At the rVV10 level, MoSnS3Se (P3m1) (remark: doubtful) shows a density of states within about 0.2 eV of the Fermi level of 0.243 states/eV per atom. At the r2SCAN meta-GGA level, bcc Fe (Im-3m) shows an elastic constant C12 of 159.2 GPa, an elastic constant C44 of 100.1 GPa, a largest spin moment on one atom of 2.711 μB, a Poisson's ratio (Hill average) of 0.338, a longitudinal speed of sound in a polycrystal of 5.875 km/s and a transverse speed of sound in a polycrystal of 2.910 km/s. In experiments on Fe (Im-3m), the C12 is 141 GPa (α, bcc, single crystal, 298 K), the C44 is 112 GPa (bcc, extrapolated to 0 K), the ordered moment is 2.2 μB (for Fe, neutron scattering), the Poisson's ratio is 0.29 (α, 298 K), the longitudinal speed of sound is 5957 m/s (293 K, soft iron) and the transverse speed of sound is 3.24 km/s (polycrystal, 295 K). According to PET-OMAD-S (machine-learned potential), Li2TaNbO6 (R3, no. 146) (+2% [0001] uniaxial strain) has an energy relative to the unstrained cell of 2.642 meV/atom and a uniaxial stress, positive in tension of 4.035 GPa. According to DFT (PBE), cassiterite (stannic oxide) ((001) plane strained biaxially by +2%, remaining dimensions unchanged) has an energy relative to the unstrained cell of 9.345 meV/atom and a mean in-plane stress, positive in tension of 6.122 GPa. At the DFT (PBE) level, Sr2SnNbO6 (P4/mmm, no. 123) shows a density of 5.761 g/cm³, a mean distance to the nearest neighbour of 2.207 Å, a lattice constant a of 4.102 Å, a lattice constant c of 8.273 Å and a mean distance from the Sn site to its 6 nearest neighbours of 2.077 Å. According to DFT (PBE), V5Co4As4 (I4/m, no. 87) has a net magnetic moment of 0.0 μB/atom. According to MACE-MPA-0 (machine-learned potential), SrPbZrTiO6 (P4mm, no. 99) (+3% strain along the [001] axis, no transverse cell relaxation) has an energy relative to the unstrained cell of 3.592 meV/atom and a uniaxial stress, positive in tension of 2.457 GPa. According to DFT (PBE), CoPd3Sn2Bi2 (Cmc21, no. 36) has a volume of 20 Å³/atom.